* CsB2C4N (Amm2, #38): r²SCAN calculated density 3.04 g/cm^3, energy relative to the most stable decomposition products 35 meV per atom, atomisation energy per atom 6.48 eV per atom, DOS at EF 0.02 per eV per atom
* calcium nickel tin phosphide (Ca4NiSn8P8) (R-3m, #166): r²SCAN net magnetic moment μ 0.00 μB/atom
* Co-Sn compound Co3Sn7 (Im-3m, #229): r²SCAN net magnetic moment μ 0.00 μB/atom
* LiBaMgGaSiN4 (I-4, #82), site: Ba1: an estimate of Ce³⁺'s light (r²SCAN+U ΔSCF and a learned potential's force constants) estimated Ce³⁺ Stokes shift 0.18 eV, estimated FWHM of each of the two Ce³⁺ emission bands at 300 K 172 meV
* W-Re-Ga compound W2ReGa (P4/nmm, #129), (001) face: the study of adsorption in HSE06+D4 (starting from r²SCAN's structures) energy of adsorption of hydrogen from D4-corrected HSE06 -0.73 eV
* chalcopyrite CuAlS2(101) surface: r²SCAN surface energy per unit area 0.63 J/m^2
* Bi2Ru2O7 pyrochlore: PBEsol ΔEf -1.19 eV per atom
* PoO(TeO3) (Pca21, #29), carriers: electrons: HSE06 with spin-orbit coupling where it matters, over all directions electron effective mass m* 0.57 m₀